Computed values

## TaMnGa [I4mm, no. 107]
WC results
net spin moment: 0.16 μ_B/atom

## MnBeSe2 [P-4m2, no. 115], up-up-down magnetic order
EV93 results
net spin moment: 0.42 μ_B/atom

## Co2Pt2PdNi [P4mm, no. 99], ε_biax = -0.75% in the (001) plane
DFT-r2SCAN results
net spin moment: 1.00 μ_B/atom

## NbCo3Si2 [P4/mmm, no. 123], cell parameters taken from NbCo3Ge2
GAM results
net spin moment: 0.24 μ_B/atom

## Nb3Co [P4/mmm, no. 123]
AM05 results
net spin moment: 0.21 μ_B/atom

## Rb4IrS4 [C2/m, no. 12], cell parameters taken from Cs4IrS4
TASK results
net spin moment: 0.33 μ_B/atom

## chromium titanium aluminum carbide [P6_3/mmc, no. 194], +2% axial strain in the [0001] direction
HISS results
net spin moment: 0.79 μ_B/atom

## Ti3Co5Al2 [P4/mmm, no. 123], ε_biax = +2.4% in the (001) plane
WC results
remark: doubtful
net spin moment: 0.02 μ_B/atom

## FeCSi [C2/m, no. 12], (010)-layered antiferromagnetic order
WC results
net spin moment: 0.00 μ_B/atom

## Fe4Co2PtNi3 [Amm2, no. 38]
vdW-DF2 results
net spin moment: 1.55 μ_B/atom

## Ce2CuRuSi2 [P-4m2, no. 115]
mBEEF results
net spin moment: 0.49 μ_B/atom

## CsMnFeCl6 [P-31m, no. 162]
DFT-r2SCAN results
remark: doubtful: the run may have ended in a false, metastable or unconverged electronic or spin state
net spin moment: 1.02 μ_B/atom

## ZnMn2CrO6 [R3, no. 146]
DFT-PBEsol results
net spin moment: 0.40 μ_B/atom

## WCr2PtN [P4/mmm, no. 123]
DFT (LDA) results
net spin moment: 0.00 μ_B/atom

## CmS2 [P2_1/m, no. 11], +0.8% axial strain in the [001] direction
MS1 results
net spin moment: 0.00 μ_B/atom

## Cs3MnO4 [I-42m, no. 121], cell parameters taken from Cs3ReO4
PBEsol+U results
net spin moment: 0.25 μ_B/atom

## thortveitite-type manganese pyrovanadate, ε_biax = -2.4% in the (001) plane
MN15 results
net spin moment: 0.91 μ_B/atom

## BaCo2Cl6 [P-31m, no. 162]
HSE12 results
net spin moment: 0.67 μ_B/atom

## ReFe4Co4Ni [P4mm, no. 99]
DFT-PBEsol results
net spin moment: 1.72 μ_B/atom

## manganese tetraboride [Immm, no. 71]
DFT (LDA) results
net spin moment: 0.09 μ_B/atom

## L12-ordered CoPt3, ε_biax = +1% in the (110) plane
PBEsol+SOC results
net spin moment: 0.68 μ_B/atom
experiment: unstrained Co0.25Pt0.75 (Pm-3m): saturation moment per atom 0.61 μB

## MnAu6Ag2 [C2/m, no. 12], ε_biax = -1.2% in the (100) plane
DFT-PBEsol results
net spin moment: 0.47 μ_B/atom

## ErPdAs2 [P4/nmm, no. 129]
DFT-HSE06 results
remark: not the ground state
net spin moment: 0.60 μ_B/atom

## Mn3FeSn2F12 [C2]
rev-vdW-DF2+U results
net spin moment: 1.06 μ_B/atom